V5O6 in C2/m by r²SCAN → magnetization M 0.00 μB per atom
tetragonal LaRuCuP2 in No. 129, treated as non-magnetic by r²SCAN → E_form -1.01 eV atom⁻¹
trigonal KNa2Be3Sb3 in No. 156 by HSEsol → magnetization M 0.00 μB per atom
trigonal K4Nb4V2O17 in No. 164 by r2SCAN+rVV10 → calculated band gap 2.17 eV
monoclinic BaFeO3 in No. 15 by r2SCAN+U → magnetization M 0.00 μB per atom; vs measured: BaFeO3 (cubic perovskite, Pm-3m): saturation moment per atom = 0.7 μB (powder, in a saturating field, magnetisation)
Y6Rh3Si5 in Cm by r²SCAN → magnetization M 0.00 μB per atom
monoclinic K3NiS3 in No. 12 by r²SCAN → average volume per atom 27.6 Å³ per atom
TaSiICl7 in Pm by r2SCAN+rVV10 → volumetric mass density 3.43 g/cm³, atomization energy per atom 3.78 eV atom⁻¹
triclinic LiMgMn2S4 in No. 1 by r²SCAN → magnetization M 0.00 μB per atom
cubic FeRh3 in No. 221 by GGA-PBE → volumetric mass density 11.10 g/cm³, E_compound − E_competing phases -23 meV per atom, atomization energy per atom 5.58 eV atom⁻¹, N(EF) 1.12 per eV per atom
LiScC in Pnma by HSE06 → calculated band gap 0.91 eV
monoclinic GdInF6 in No. 11 by r²SCAN → magnetization M 0.88 μB per atom
KCrSi3O8 in Cm by r²SCAN → E_form -2.71 eV atom⁻¹
tetragonal Li2PdF4 in No. 139, double counting: following, kelvin: 600 by PBEsol+DMFT at 600 K, paramagnetic → DMFT spectral gap in the paramagnetic state 3.4 eV, largest long-time local moment (z component, paramagnetic DMFT) 1.8 Bohr magnetons, maximum DMFT instantaneous local moment √⟨m_z²⟩ 1.87 Bohr magnetons
trigonal Ni2CoO6 in No. 162 by HSE06 → calculated band gap 2.20 eV
β-BiI by r2SCAN+rVV10 → E_form -0.33 eV atom⁻¹; vs measured: formation enthalpy = -13.33 kcal/mol, or -0.289 eV/atom (298 K)
hexagonal WOsB3 in No. 186 by r²SCAN → volumetric mass density 13.68 g/cm³, atomization energy per atom 7.20 eV atom⁻¹, N(EF) 0.24 per eV per atom
orthorhombic NaHg4F5 in No. 31 by PET-MAD, harmonic (on a structure that the potential relaxed and DFT didn't) → minimum optical mode frequency at Γ from a machine-learning force field (MLFF, imaginary modes negative) 15 cm^-1, MLIP highest zone-center phonon frequency without the non-analytical correction 434 cm^-1, MLIP-predicted frequency of the softest cell-doubling mode (negative for an unstable mode) -42 cm^-1, most negative phonon frequency (MLIP, 0 if no imaginary modes) -42 cm^-1, MLIP maximum phonon frequency 434 cm^-1
hexagonal BaIr2Zn3 in No. 191 by r²SCAN → magnetization M 0.00 μB per atom
orthorhombic Ac2CoNpO7 in No. 74 by r²SCAN → maximum local magnetic moment 2.53 Bohr magnetons, volume magnetization μ0M 0.00 T
tetragonal HfGeO4 in No. 88 by evGW0 from PBE → lowest direct quasiparticle bandgap at the evGW₀ level 6.89 eV
ZrTi2N in Cmmm by r²SCAN → calculated band gap 0.00 eV
Ca4Sb2Te in I-42d by r2SCAN+rVV10 → magnetization M 0.00 μB per atom
hexagonal AuCrS2 in No. 194 by r²SCAN → energy gain of the FM state over the most stable alternative spin configuration -8 meV per magnetic atom